ZrNiSb [Pnma] | DFT (r2SCAN) | ΔHf -0.7 eV/atom
KRhS2 [R-3m] | r2SCAN+rVV10 | net spin moment 0.0 μB/atom
tetragonal FeRu3Si4 [#123] | DFT (r2SCAN) | calculated density 8.25 g/cc | cohesion energy 5.81 eV/atom | total DOS at the Fermi energy 0.204 per eV per atom
C49 ZrSi2, (111) facet | r2SCAN+rVV10 | work function Φ 4.1 eV [lab value: ZrSi2 (Cmcm): work function = 3.95 eV]
Ba3SnO [Imma] | r2SCAN+rVV10 | computed Eg 0.0 eV
GaSb containing 10^20.22 Zn atoms/cm³, grown at 700 °C and anion richness 0.61 (0 = anion-poor, 1 = anion-rich) | VASP (PBEsol with hybrid band edges) | decimal logarithm of the hole number density per cubic centimetre 20.22 | acceptor binding energy 0.0107 eV | decimal logarithm of the compensation charge density in cm⁻³ 17.49 | dopant chemical potential relative to saturation -0.0937 eV
tetragonal BaLa3SnSb [#129] | DFT (PBE) | computed Eg 0.0 eV
Y3Si5/Si (doping 3 × 10²⁰ cm⁻³) | VASP (PBE) | n-type Schottky barrier height 0.0514 eV | depth of the electron chemical potential in the slab's own bands 0.00 eV | log10 of ρc for the p-type contact -8.48 Ω cm²
tetragonal Rh4Ir2AsP2 [#107] | DFT (PBEsol) | net spin moment 0.0 μB/atom
cubic Cs2HfCl6 [#225], S_Cl | the study of a defect (r2SCAN+rVV10, against HSE06's band edges) | mid-gap defect formation energy in the most favourable chemical-potential limit 1.35 eV
H-Si(NH)-Si-NH2 dimer (applied strain: +1%) | Quantum ESPRESSO (PBE, equivalent core) | Si 2p core-level shift of the right atom 0.42 eV
tetragonal Cd2SnS4 [#121] | HSE06+D3 | ΔHf -0.6 eV/atom
clinobarylite (BaBe2Si2O7) | DFT (r2SCAN) | bulk modulus 93 GPa
orthorhombic PdPBr [#63] | DFT (r2SCAN) | mean atomic volume 22 Å^3/atom
MgO: MgO with 1 B and 2 H added, and 1 Mg removed, in charge state +1, structure f3e6eb | Our DFT code (PBEsol) | E − E_start -1.81 eV
trigonal Rb2O [#164] | HSE06+D3 | mean atomic volume 26 Å^3/atom [lab value: Rb2O (Fm-3m): volume = 25.52 Å³/atom (diffraction)]